Calculated properties

Mg2HfTiN4 (R-3m) was studied in r2SCAN, where its formation energy equals -1.59 eV/atom. Within r²SCAN+rVV10, the (010) NaAsSe2 surface (Cc, No. 9) (remark: perhaps lowered by a distortion) is found to have a surface energy of 0.29 J/m2. Within r2SCAN, Na2MgSc4Si8O24 (C2/m, No. 12) is found to have a bulk modulus of 81 GPa. Within r2SCAN, the magnesium zinc arsenide MgZn2As2 (P-3m1, No. 164) is found to have a formation energy of -0.43 eV/atom. the zinc beryllium nitride ZnBe2N2 (R-3m, No. 166) was studied in r2SCAN, where its magnetic moment equals 0.00 μB/atom. Ca2Bi2TiTa2O12 (P1, No. 1) was studied in r2SCAN, where its volume equals 12.9 Å³/atom. Within the Boltzmann equation for a metal (on r²SCAN's electron-phonon coupling, with PBEsol's spin-orbit correction), Hf3C2Te (P63/mmc, No. 194) (spin-orbit: if heavy) is found to have a phonon-limited resistivity at 300 K of 21.19 μΩ cm, a phonon-limited resistivity at 300 K along the best direction in r2SCAN, with any correction for spin-orbit coupling of 18.14 μΩ cm, a ratio of the highest to the lowest resistivity by direction in r2SCAN, with any correction for spin-orbit coupling of 1.76, a mean free path of electrons at 300 K in r2SCAN, with any correction for spin-orbit coupling of 15.5 nm, a Drude lifetime of the electrons at 300 K in r2SCAN, with any correction for spin-orbit coupling of 24.7 fs and a resistivity at 300 K of a square wire 8 nm wide in r2SCAN, with any correction for spin-orbit coupling of 46.8 μΩ cm. The (10-10) face of strontium calcium indium arsenide SrCaIn4As4 (P-3m1, No. 164) was studied in r2SCAN, where its surface energy equals 0.65 J/m2. Within r²SCAN+rVV10, Ta2Fe4ZnSn intermetallic (P4/mmm, No. 123) is found to have a formation energy of -0.01 eV/atom. zinc-blende BP (F-43m, No. 216) (temperature: 300, grain: 20) was studied in r2SCAN, where its lattice thermal conductivity in its best direction at 300 K by the Boltzmann equation in r2SCAN equals 470.16 W/(m K), its mean lattice thermal conductivity with one isotope of each element at 300 K by the Boltzmann equation in r2SCAN equals 523.61 W/(m K), its share of the heat-carrying phonons' scattering that is by four-phonon collisions at 300 K by the Boltzmann equation in r2SCAN equals 2.0 %, its free path beyond which half of the heat is carried at 300 K by the Boltzmann equation in r2SCAN equals 631.0 nm, its lattice thermal conductivity along a at 300 K by the Boltzmann equation in r2SCAN equals 470.16 W/(m K) and its lattice thermal conductivity along b at 300 K by the Boltzmann equation in r2SCAN equals 470.16 W/(m K). In the lab, it shows a thermal conductivity of 350 W/(m K) (300 K). Sc2GaAl5 intermetallic (P4/mmm, No. 123) (temperature: 77) was studied in self-consistent phonons (a learned potential corrected by r²SCAN, on DFT's structure as the potential relaxed it when warm), where its lowest static frequency in the superlattice at 77 K by SCPH in a potential corrected to r2SCAN equals 81 cm⁻¹, its static frequency of the softest mode that doubles the cell at 77 K by SCPH in a potential corrected to r2SCAN equals 81 cm⁻¹, its static frequency of the lowest optical mode at Γ at 77 K by SCPH in a potential corrected to r2SCAN equals 135 cm⁻¹, its anharmonicity σ, with zero-point motion, at 77 K by SCPH in a potential corrected to r2SCAN equals 0.10, its volume at 77 K by SCPH in a potential corrected to r2SCAN equals 17.07 Å³ per atom and its vibrational free energy at 77 K by SCPH in a potential corrected to r2SCAN equals 42.8 meV per atom. Within r2SCAN, the barium gallium nitride Ba3GaN3 (P63/m, No. 176) is found to have a formation energy of -0.69 eV/atom.